DFT results

alpha-WSi2 (under uniaxial strain of +2.4% in the [110] direction) was studied in GGA-PBEsol (remark: without LO-TO splitting), where its maximum zone-center phonon frequency (no LO-TO splitting) equals 448 cm-1. When WSi2 (I4/mmm) is measured, the highest zone-centre phonon is 450 cm⁻¹ (film, Raman scattering). ordered Ga0.75Al0.25As in #156 (under uniaxial strain of -0.75% in the [0001] direction) was studied in GFN1-xTB (tight binding), where its minimum optical phonon frequency ω_min at the Γ point (imaginary modes negative) equals 39.30 cm-1. Within GGA-PBE, L21 Co2FeSi is found to have a mean Fermi velocity ⟨v_F⟩ of 2.859 10⁵ m/s, a maximum atom-resolved spin moment of 2.767 μ_B, a polarization-averaged intraband plasma energy of 6.136 eV and a direction-averaged ρλ of 8.447 10⁻¹⁶ Ω m². When it is measured, the ordered moment is 2.6 μB (L2_1 full Heusler, for Fe, 300 K, XMCD at L2). Within MACE-MPA-0 (machine-learned potential), ordered In0.5Ga0.5O in #33 (remark: doubtful: it includes the strain energy of another functional's geometry) is found to have a total-energy difference E − E_R3m of -43.36 meV atom⁻¹. HTaO3 in R-3 was studied in GGA-PBEsol, where its crystal density equals 6.767 g/cm3, its average nearest-neighbor distance equals 1.623 Å, its a-axis length equals 4.933 Å, its c-axis lattice parameter equals 16.07 Å and its average nearest-neighbor distance at the 6-coordinate H site equals 2.037 Å. CaHfCd6 in #123 (under uniaxial strain of +1.6% in the [100] direction) was studied in GGA-PBEsol, where its near-Fermi-level density of states (DOS, window half-width ≈ 0.2 eV) equals 0.619 states/eV per atom, its strain energy per atom equals 1.409 meV atom⁻¹ and its σ (uniaxial, tension positive) equals 1.359 GPa. cubic CsPbBr3 in #221 (under uniaxial strain of +1.6% in the [111] direction) was studied in GW (G0W0@LDA), where its theoretical minimum direct energy gap equals 2.690 eV. An atomically thin sheet of WMoS2Se2 was studied in rev-vdW-DF2 (remark: without LO-TO splitting), where its maximum zone-center phonon frequency (no LO-TO splitting) equals 400 cm-1.